Calculations on TlInCl2 (P21/m) with r2SCAN+rVV10 yield a net moment of 0.0 μB/atom.
Calculations on Sc7Mg3Zr2Si8 (P2/m) with DFT-r2SCAN yield a theoretical band gap of 0.0 eV.
With DD-r2SCANH with spin-orbit coupling, we obtain for RbZnP3O9 (R3) an excess of the least direct gap over the band gap by DD-r2SCANH of 0.27 eV.
With DFT-r2SCAN, we obtain for LaMgCu (P-62m) a net moment of 0.0 μB/atom.
With DFT-r2SCAN, we obtain for half-Heusler MnPtSn (F-43m) a volume of 20 Å³/atom. As measured, it has a volume of 20.48 Å³/atom (diffraction).
Calculations on BaCaAu2Ge2 (P-3m1) with DFT-PBE yield a net moment of 0.0 μB/atom.
With r2SCAN+rVV10, we obtain for Cs2WI6 (I4/mmm) an energy of formation of -0.9 eV/atom.
With r2SCAN+U, we obtain for VO(AsO4) (P4/n) a theoretical least direct gap of 2.62 eV.
Calculations on Li3Mg2ZnN3 (Imm2) (gap: HSE06, wavelength: 400, thickness: 500) with an independent-particle absorption spectrum (r2SCAN, shifted to HSE06's gap) yield a Abbe number of 15.0.
With DFT-PBEsol, we obtain for NaIO4 (P21/c) a volume of 13 Å³/atom. Measurements on NaIO4 (I41/a) find a volume of 14.18 Å³/atom (diffraction).
With DFT-r2SCAN, we obtain for CsRbNb2Cl6 (Fm-3m) an energy of formation of -1.6 eV/atom.
With r2SCAN+rVV10, we obtain for Li2RhCdIn (R-3m) a net moment of 0.0 μB/atom.